First-principles data

Compound	Space group	Case	Method	Remark	Result	lab value
RhGe	Pnma, orthorhombic	-	revTPSS	-	heat of formation -0.6 eV atom⁻¹	formation enthalpy -113.8 kJ/mol (direct synthesis calorimetry)
CuAs2O4	P42/mbc, tetragonal	-	RPBE	it relaxed far from the starting structure	calculated band-gap energy 0.9 eV	-
L12 Cu3Au	-	-	HSEsol	-	lattice parameter a 3.723 Å	a = 3.74 Å (diffraction)
corundum-type Ti2O3	R-3c, rhombohedral	-	LAK	-	Ti spin magnetic moment m_s 0.30 μ_B	-
C14 TaMn2	-	-	PBE+D3	-	volume per atom 13 A^3/atom	volume 13.26 Å³/atom (diffraction)
half-Heusler HfCoSb	F-43m, cubic	-	HSE06 hybrid DFT	-	volume per atom 18 A^3/atom	-
Sr2SnS3F2	Pnma, orthorhombic	using the r²SCAN-relaxed structure	PBEsol-1/2	-	calculated band-gap energy 2.8 eV	Sr2SnS3F2 (orthorhombic): band gap 3.06 eV
fcc Sr	-	-	DFT (PBE)	-	lattice parameter a 6.027 Å	a = 6.084 Å (ccp, 298 K)